skutterudite BaRu4Sb12
functional: r²SCAN
cell parameter a: 9.379 Å
measured: a = 9.315 Å (powder, X-ray diffraction)

rutile TiO2, (110) film strained 25% of the way to the lattice of RhO2, space group Ima2, the ideal rutile cell's axes a ≤ b
functional: GGA-PBEsol
remark: not checked against measurements; its symmetry isn't settled
a-axis lattice constant: 4.571 Å
lattice parameter b: 4.571 Å
c: 2.974 Å
volume per f.u.: 31.07 Å3
largest cell-angle deviation Δθ_max from 90°: 0.2 degrees

rutile (100) TiO2/GeO2 SL, 2 and 2 cation planes in turn, stress-free, space group Pmn21, the ideal rutile cell's axes
functional: GGA-PBEsol
remark: not checked against measurements
a-axis lattice constant: 4.521 Å
lattice parameter b: 4.515 Å
c: 2.906 Å
volume per f.u.: 29.66 Å3

polar orthorhombic (Pca21) HfO2 with Ce on 6.25% of the cation sites, (001) film at +1% biaxial strain, one quasi-random Hf30Ce2O64 cell
functional: DFT-LDA
remark: not checked against measurements
a-axis lattice constant: 5.252 Å
lattice constant b: 5.056 Å
lattice parameter c: 4.992 Å

wurtzite-structure GaN containing 8.33 at.% zinc and 8.33 at.% titanium relative to total cations, fully relaxed Ga40Zn4Ti4N48 supercell, one special quasi-random structure
functional: r²SCAN
remark: not checked against measurements
a-axis lattice constant: 3.203 Å
lattice parameter c: 5.185 Å

anion-substituted wurtzite Al0.67Sc0.33N with 2.08 C and 2.08 O atoms per 100 anion sites, fully relaxed Al32Sc16CN46O supercell, one special quasi-random structure
functional: r2SCAN+rVV10
remark: not checked against measurements
a-axis lattice constant: 3.268 Å
lattice parameter c: 4.980 Å

yttrium-doped Al0.67Sc0.33N, rocksalt phase, doping level 12.5% of cation sites, fully relaxed Al26Sc16Y6N48 supercell, one special quasi-random structure
functional: GGA-PBEsol
remark: not checked against measurements
a-axis lattice constant: 4.340 Å

polar orthorhombic (Pca21) HfO2 with Ca on 6.25% of the cation sites and compensating vacancies on 3.12% of the O sites, stress-free, one quasi-random Hf30Ca2O62 cell
functional: r2SCAN+rVV10
remark: not checked against measurements
a-axis lattice constant: 5.241 Å
lattice constant b: 5.023 Å
lattice parameter c: 5.085 Å

GaN:B (16.7 cat%), layered hexagonal structure with the layers fixed flat, pinned to the wurtzite polymorph's (0001) surface mesh, biaxial in-plane strain of -3%, cation disorder from a single Ga40B8N48 SQS
functional: r2SCAN+rVV10
remark: not checked against measurements
a-axis lattice constant: 2.978 Å
lattice parameter c: 5.977 Å

random zinc-blende Ga0.25Al0.75As alloy
functional: r²SCAN
lattice parameter (a): 5.678 Å
mean Al-As bond length: 2.458 Å
mean As-Ga bond length: 2.459 Å

Lu6MoSb2 (P-62m, no. 189)
functional: r²SCAN
remark: without dispersion, so weakly bound layers or chains may lie too far apart
cell parameter a: 7.928 Å
c: 4.276 Å
measured: a = 7.935, c = 4.263 Å (diffraction)

180° domain wall on the (21-30) plane in wurtzite Ga0.815Sc0.185N, kinked IDB*, kink spacing 2½ cells, migrating by kink motion, single random configuration of 216 sites
functional: r2SCAN+rVV10
a-axis lattice parameter (single domain): 3.239 Å
cell length c (monodomain): 5.208 Å

wurtzite AlN doped with 16.7% B on the cation sites, with the dopants aligned in continuous columns along the c axis, fully relaxed Al40B8N48 supercell
functional: r2SCAN+rVV10
remark: not checked against measurements
a-axis lattice constant: 3.021 Å
lattice parameter c: 4.821 Å

Rh (Fm-3m)
functional: r²SCAN
cell parameter a: 3.801 Å
measured: a = 3.796 Å (fcc, 293 K)

antiperovskite Ni3InN
functional: r²SCAN
cell parameter a: 3.838 Å
measured: a = 3.845 Å (powder diffraction)

perovskite BaZrO3, (001) film at +3% biaxial strain, space group Ima2, pseudocubic axes a ≤ b
functional: GGA-PBEsol
remark: not checked against measurements
a-axis lattice constant: 4.303 Å
lattice parameter b: 4.303 Å
c: 4.107 Å
volume per f.u.: 76.06 Å3
mean interoctahedral B–X–B bond angle: 171.0 degrees